formula & space group & system & observed & method & remark & result \\
\hline
Ag2F6Ir & P-31m, trigonal & Pb atom occupying an Ag lattice site, 1 in 6 & - & r2SCAN & - & lattice parameter along the a axis 5.557 Å; c 4.973 Å; average distance from the dopant site to its 6 nearest neighbors 2.455 Å; change in average atomic volume 0.530 % \\
Cd4F6O & P4_2/nmc, tetragonal & H atom occupying a F lattice site (site 1 of 2), 1 in 24 & - & HSE06 & - & lattice parameter along the a axis 7.515 Å; c 5.476 Å; average distance from the dopant site to its 4 nearest neighbors 2.292 Å; change in average atomic volume -0.050 % \\
S5Ta3 & P1, triclinic & Cl atom occupying a S lattice site (site 10 of 10), 5% Cl & - & r2SCAN & - & lattice parameter along the a axis 5.791 Å; b 7.163 Å; c 7.902 Å; average distance from the dopant site to its 3 nearest neighbors 2.543 Å; change in average atomic volume 0.206 % \\
Cs4Fe2O5 & C2/c, monoclinic & Ge atom occupying a Fe lattice site, 1 in 8 & - & r2SCAN & not the ground state & lattice parameter along the a axis 7.446 Å; b 18.16 Å; c 7.717 Å; average distance from the dopant site to its 4 nearest neighbors 1.773 Å; change in average atomic volume 0.031 % \\
LiCN & Pnma & - & a = 8.73, b = 3.73, c = 6.52 Å (diffraction, on the paper's own axes) & HSE06 & - & lattice parameter along the a axis 8.621 Å; b 3.695 Å; c 6.709 Å \\
theta-Al2Cu & I4/mcm, tetragonal & Mn atom occupying a Cu lattice site, 25% Mn & - & r2SCAN & - & lattice parameter along the a axis 6.016 Å; c 4.840 Å; average distance from the dopant site to its 10 nearest neighbors 2.538 Å; change in average atomic volume 1.365 % \\
Y2C3N6 & C2/m & - & - & PBEsol & - & lattice parameter along the a axis 14.13 Å; b 3.748 Å; c 5.209 Å \\
Cu2HgSiS2Te2 & C2 & Zn substituting for Cu, 1 in 8 & - & r2SCAN & - & lattice parameter along the a axis 12.14 Å; b 5.918 Å; c 5.907 Å; average distance from the dopant site to its 4 nearest neighbors 2.518 Å; change in average atomic volume 1.597 % \\
CsCl-type InRh & - & Nb atom occupying a Rh lattice site, 1 in 16 & - & r2SCAN & - & lattice parameter along the a axis 3.217 Å; average distance from the dopant site to its 8 nearest neighbors 2.835 Å; change in average atomic volume 1.204 % \\
A15 PdV3 & Pm-3n, cubic & Mo atom occupying a vanadium lattice site, 8.33% Mo & - & r2SCAN & - & lattice parameter along the a axis 4.800 Å; average distance from the dopant site to its 14 nearest neighbors 2.798 Å; change in average atomic volume 1.173 % \\
Ga4O7Sr & Pmn2_1, orthorhombic & - & - & r2SCAN & - & lattice parameter along the a axis 13.11 Å; b 5.219 Å; c 4.960 Å \\
In2ZnZr3 & P4/mmm, tetragonal & - & - & r2SCAN & - & lattice parameter along the a axis 3.120 Å; c 12.76 Å \\
OZn & F-43m, cubic & - & a = 4.463 Å (zinc blende) & r2SCAN & - & lattice parameter along the a axis 4.553 Å \\
CoFe5Si2 & P-4m2, tetragonal & - & - & r2SCAN & - & lattice parameter along the a axis 3.979 Å; c 5.560 Å \\
SSeSi & Cmmm, orthorhombic & Sb atom occupying a Si lattice site, 1 in 8 & - & r2SCAN+D3(BJ) & - & lattice parameter along the a axis 8.495 Å; b 10.10 Å; c 3.591 Å; average distance from the dopant site to its 4 nearest neighbors 2.555 Å; change in average atomic volume 3.747 % \\
GaSi3C3N & Pm & Sb substituting for C (site 2 of 3), 1 in 12 & - & r2SCAN & - & lattice parameter along the a axis 5.213 Å; b 3.169 Å; c 5.458 Å; average distance from the dopant site to its 4 nearest neighbors 2.364 Å; change in average atomic volume 7.155 % \\